Calculated properties

crystal & space group & case & functional & V/N [Å3/atom] & experimental value \\
\hline
L12 InPt$_{3}$ & Pm$\bar{3}$m & - & PBE & 17 & volume = 15.86 Å³/atom (diffraction) \\
Cd$_{2}$Zn$_{2}$Se$_{2}$TeS & P3 & - & PET-MAD-S 1.6+D3(BJ) (machine-learned potential) & 26 & - \\
RuNi & P4/mmm & - & PBEsol & 12 & - \\
Hf$_{3}$TiC$_{4}$ & Pmmm & (001) in-plane biaxial strain of -1% & PET-OMAD-S (machine-learned potential) & 12 & - \\
Li2SrFe2 & P63/mmc & - & PBE & 19 & - \\
ScGaN2 & C2/m & - & LDA & 10 & - \\
Ti2SbAsTe5 & P3m1 & - & rev-vdW-DF2 & 27 & - \\
Zn$_{2}$SSe & P3m1 & (0001) in-plane biaxial strain of -0.75% & LDA & 20 & - \\
In6P5As & C222 & +1.2% biaxial strain in the (001) plane & PBEsol & 26 & - \\
Al$_{2}$SeS & P3m1 & - & PBE+D3(BJ) & 23 & - \\
wurtzite CdTe & - & - & revPBE & 37 & CdTe (F-43m): volume = 34.01 Å³/atom (diffraction) \\
Ti$_{5}$NbC$_{3}$N$_{3}$ & P3m1 & ε_[1$\bar{1}$00] = -3%, uniaxial & MACE-MPA-0 (machine-learned potential) & 10 & - \\
InGaO$_{3}$ & R$\bar{3}$ & - & r²SCAN & 11 & InGaO3 (P63/mmc): volume = 11.42 Å³/atom (diffraction) \\
HfO2 & P42/nmc & +2% biaxial strain in the (110) plane & CHGNet 0.3.0+D3(BJ) (machine-learned potential) & 11 & unstrained HfO2 (P21/c): volume = 11.53 Å³/atom (diffraction) \\
Te & Pm$\bar{3}$m & - & PET-OMAD-S (machine-learned potential) & 31 & Te (P3121): volume = 34.00 Å³/atom (diffraction) \\
SnTiO$_{3}$ & Amm2 & - & PBEsol & 12 & - \\
Sc$_{2}$GaN$_{3}$ & P$\bar{6}$m2 & 33% unlike-species pairs, P3m1 ordering & r²SCAN & 13 & - \\
SnF$_{2}$ & P4$_{1}$2$_{1}$2 & relaxed from P41212 & PET-OMAD-S (machine-learned potential) & 18 & SnF2 (P212121): volume = 18.11 Å³/atom (diffraction) \\
AlSiGeNbO$_{8}$ & I$\bar{4}$m2 & - & PBEsol & 10 & - \\
MoAs & I41md & - & PBE & 17 & - \\
Cd$_{3}$S$_{2}$Se & P3m1 & - & PET-MAD-S 1.6+D3(BJ) (machine-learned potential) & 26 & - \\
macedonite (PbTiO$_{3}$) & - & ε_[110] = -1.6%, uniaxial & r²SCAN & 13 & unstrained PbTiO3 (P4mm): volume = 12.66 Å³/atom (90 K, diffraction) \\
chalcopyrite CuInSe$_{2}$ & - & - & PET-OMAD-S (machine-learned potential) & 24 & volume = 24.24 Å³/atom (diffraction) \\
Si$_{2}$CSn & R3m & external pressure of 2 GPa & rev-vdW-DF2 & 17 & - \\